Simulation summary

Fe2ScSbS5 (space group P21) was studied in r2SCAN+rVV10, where its magnetic moment per atom equals 0.00 μ_B/atom.
Within r2SCAN, CoInSn2 (space group Imma) is found to have a magnetic moment per atom of 0.00 μ_B/atom.
Ba2PF (space group No. 12) was studied in r2SCAN, where its magnetic moment per atom equals 0.00 μ_B/atom.
Within r2SCAN, MnFe4B2P (space group I4/mcm) is found to have a magnetic moment per atom of 1.40 μ_B/atom. Experiment gives MnFe4B2P (alloy, tetragonal Cr5B3 type, I4/mcm) a saturation moment per atom of 0.9387 μB (5 K, SQUID magnetometry).